First-principles data

NbCo2Ir (Fm-3m) (on the lattice of NbCo2Al) was studied in WC, where its average DOS within approximately ±0.2 eV of the Fermi level equals 2.057 states/eV per atom, its average v_F equals 1.747 10⁵ m/s, its DOS spin polarization near E_F equals -64.08 % and its largest local spin magnetic moment μ_spin equals 1.000 Bohr magnetons.
YBiO3 (P-3m1) was studied in DD-r2SCANH, where its calculated band gap equals 3.60 eV. In the lab, YBiO3 (defective fluorite-type cubic, Fm-3m) shows a smallest direct gap of 3.6 eV (film, spectroscopic ellipsometry and optical transmission).
Within mBEEF, Y2ZrN3 (P-3m1) is found to have an average volume per atom of 13.6 Å³ per atom.
CaPS3 (R-3) was studied in PBEsol+D3(BJ) (remark: doubtful), where its hole eff. mass (directional harmonic avg.) equals 1.528 m_0.
SrCaFePbO6 (F-43m) was studied in LDA+U, where its average DOS within approximately ±0.2 eV of the Fermi level equals 0.114 states/eV per atom, its DOS spin polarization near E_F equals 99.13 % and its largest local spin magnetic moment μ_spin equals 3.675 Bohr magnetons.
MnFe3 (P-6m2) was studied in PET-OMat-S (machine-learned potential), where its total energy with respect to the P2/m structure equals -12.43 meV per atom.
YAu2Sn2 (P4/nmm) (on the lattice of YCu2Sn2) was studied in HSEsol, where its average DOS within approximately ±0.2 eV of the Fermi level equals 0.277 states/eV per atom.
Pb3Hg3S2Te4 (P3m1) was studied in LAK, where its calculated band gap equals 0.00 eV.
Within PET-OMat-S (machine-learned potential), Ga3AlSbAs3 (P3m1) is found to have an average volume per atom of 25.2 Å³ per atom.
Within PBEsol, CeAu2P2 (I4/mmm) is found to have an enthalpy of formation of -0.56 eV atom⁻¹.
CsRbLi2SnO4 (P-1) was studied in PBEsol (remark: doubtful), where its hole eff. mass (directional harmonic avg.) equals 5.159 m_0.
Within r2SCAN, Mg5MnS6 (C2/m) is found to have a calculated band gap of 2.21 eV.
KHf2Cl6 (P-31m) was studied in PET-OMat-S (machine-learned potential), where its average volume per atom equals 28.1 Å³ per atom.
B6Bi (R-3m) was studied in PET-OMAD-S (machine-learned potential), where its enthalpy of formation equals 0.16 eV atom⁻¹.
Within GFN1-xTB (tight binding), Si5Ge6C (P3m1) (+1.5% uniaxial strain along [0001]) is found to have a strain energy per atom of 1.947 meV per atom and a stress along the uniaxial loading direction (positive for tension) of 1.920 GPa.
C7H5P (Pc) was studied in r2SCAN0, where its calculated band gap equals 4.63 eV.
Within HSE06, Cu2ZnSiSSe3 (P1) is found to have an average volume per atom of 20.7 Å³ per atom.
ε-FeSi (P213) was studied in HSE06, where its average volume per atom equals 10.5 Å³ per atom.
Pd3Pt2Fe3 (R-3m) was studied in EAM (force field) (remark: not the ground state), where its lowest zone-center optical phonon frequency (negative if imaginary) equals 72.69 1/cm.
KAgZn2F6 (P4/mmm) was studied in HSE06, where its electron effective mass equals 0.54 m_0.
Ru5Ni3 (Im-3m) was studied in PBEsol, where its magnetic moment equals 0.09 Bohr magnetons per atom.
InZnVF6 (P312) (spins alternating (10-10) planes) was studied in r2SCAN, where its magnetic moment equals 0.00 Bohr magnetons per atom.
Mg4Sn2S3Se3 (Cm) was studied in PBEsol, where its lowest zone-center optical phonon frequency (negative if imaginary) equals 68.80 1/cm.
KTlI2 (R-3m) (at 8 GPa) was studied in HSE06, where its electron effective mass equals 0.69 m_0.
KRb5Ag2Br4 (C2/m) was studied in HSE06, where its calculated E_g^dir equals 2.307 eV.
Within SCAN0, Ba3MoO6 (C2/m) is found to have a calculated band gap of 4.39 eV.
Within r2SCAN, RbKCl2F12 (R-3) (+2% biaxial strain in the (11-20) plane, other dimensions held) (remark: doubtful: two programs disagree under PBEsol) is found to have an electron effective mass of 4.81 m_0.
SnSbO4 (I-4m2) was studied in LAK, where its average DOS within approximately ±0.2 eV of the Fermi level equals 0.179 states/eV per atom.
Zr2TaMn3 (P4/mmm) (+1.6% uniaxial strain along [001]) was studied in r2SCAN, where its magnetic moment equals 0.91 Bohr magnetons per atom.
Within MACE-MPA-0 (machine-learned potential), Sc2NbVO8 (I-4m2) (remark: without LO-TO splitting) is found to have an ω_max(Γ) of 910 1/cm.
Y4AsP2Se (P2/m) was studied in MS-PBEl, where its enthalpy of formation equals -1.80 eV atom⁻¹.
Within HSE06, TiSiGe (Amm2) (+1.5% biaxial strain in the (010) plane) is found to have an average DOS within approximately ±0.2 eV of the Fermi level of 0.174 states/eV per atom.